DFT results

* VNb<sub>2</sub>CN<sub>2</sub> (space group Immm): DFT-LDA (remark: doubtful) formation energy -1.28 eV per atom
* RuIrGe (space group P6<sub>3</sub>/mmc): PET-MAD-S 1.6 (machine-learned potential) formation energy 0.09 eV per atom
* HfTaAlC (space group P-3m1), 17% unlike-species pairs, P-3m1 ordering: TPSS (remark: doubtful: it includes the strain energy of another functional's geometry) formation energy -0.68 eV per atom
* ordered Si<sub>0.5</sub>Ge<sub>2.5</sub>C (space group P3m1): DFT-LDA (remark: doubtful: it includes the strain energy of another functional's geometry) formation energy 0.46 eV per atom
* HfZrSi2O8 (space group Pm): DFT (PBEsol) formation energy -3.10 eV per atom
* NbW<sub>2</sub>TiSe<sub>8</sub> (space group Pmm2): rev-vdW-DF2 formation energy -0.72 eV per atom
* LaFeO3 (space group Pm-3m): DFT (PBEsol) formation energy -2.50 eV per atom; vs measured: LaFeO3 (Pnma): formation enthalpy = -1374 kJ/mol (298 K)
* ordered Fe<sub>3</sub>Sn<sub>0.5</sub>Si<sub>1.5</sub>Pb (space group P3m1): PET-OMat-S (machine-learned potential) formation energy 0.04 eV per atom
* Cd5MgS3Se3 (space group P3m1): MACE-MPA-0 (machine-learned potential) formation energy -0.74 eV per atom
* ScAlO<sub>3</sub> (space group R3m): TPSS formation energy -3.09 eV per atom
* Li<sub>5</sub>TaS<sub>5</sub> (space group C2/m): MACE-MPA-0 (machine-learned potential) formation energy -1.18 eV per atom
* Ru<sub>3</sub>Rh (space group Pmm2): DFT (PBEsol) formation energy 0.01 eV per atom
* CsCa4AsO3 (space group P-6m2): r2SCAN meta-GGA formation energy -2.11 eV per atom
* ordered Mg<sub>0.5</sub>Zn<sub>0.5</sub>SnO<sub>3</sub> (space group R3): DFT (PBE) (remark: doubtful: it includes the strain energy of another functional's geometry) formation energy -1.78 eV per atom
* YSc2Al3N6 (space group C2): DFT (PBEsol) formation energy -1.53 eV per atom
* RuAgCuIn (space group Pmmm): vdW-DF-cx formation energy 0.19 eV per atom
* Fe<sub>3</sub>Co<sub>3</sub>B<sub>4</sub>O<sub>12</sub> (space group R3): PBE+U formation energy -2.06 eV per atom
* Hf<sub>2</sub>TiC<sub>3</sub> (space group I4/mmm): DFT (PBEsol) formation energy -0.93 eV per atom
* ordered Sn<sub>1.5</sub>Si<sub>0.5</sub>C (space group P3m1): DFT-LDA formation energy 0.52 eV per atom
* ordered Si<sub>0.5</sub>Ge<sub>0.5</sub>O<sub>2</sub> (space group P2<sub>1</sub>): DFT (PBE) (remark: doubtful: it includes the strain energy of another functional's geometry) formation energy -2.13 eV per atom
* TiSnSi<sub>2</sub>O<sub>8</sub> (space group Pmmn): SevenNet-0 (machine-learned potential) formation energy -2.40 eV per atom
* Li<sub>2</sub>PbO<sub>2</sub> (space group C2/c): revPBE formation energy -1.38 eV per atom
* Ta<sub>3</sub>WO<sub>8</sub> (space group Cmmm): DFT (PBEsol) formation energy -2.45 eV per atom
* ordered Cd<sub>0.6</sub>Zn<sub>0.4</sub>S (space group R3m): DFT (PBE) formation energy -0.68 eV per atom
* Hf2WTi2N5 (space group Imm2): MACE-MPA-0 (machine-learned potential) formation energy -1.44 eV per atom
* Ba<sub>2</sub>TiSiO<sub>6</sub> (space group Fm-3m): PW91 formation energy -2.95 eV per atom
* Ta<sub>2</sub>VC<sub>3</sub> (space group Immm): MACE-MPA-0 (machine-learned potential) formation energy -0.57 eV per atom
* Ta<sub>2</sub>CAl (space group R-3m): DFT (PBE) (remark: doubtful: it includes the strain energy of another functional's geometry) formation energy -0.44 eV per atom
* ZnSnN2 (space group P-6m2): PET-OMAD-S (machine-learned potential) formation energy 0.15 eV per atom
* SrSi<sub>2</sub> (space group P-3m1): DFT (PBE) formation energy -0.36 eV per atom; vs measured: SrSi2 (I41/amd): formation enthalpy = -120.9 kJ/mol, or -0.4177 eV/atom (298 K, Knudsen effusion mass spectrometry and weight loss)
* Ti<sub>4</sub>PdPt<sub>3</sub>Ge<sub>4</sub> (space group P-43m): DFT (PBEsol) formation energy -0.84 eV per atom
* Pt<sub>3</sub>Cu (space group P-6m2): BLYP (remark: doubtful: it includes the strain energy of another functional's geometry) formation energy 0.04 eV per atom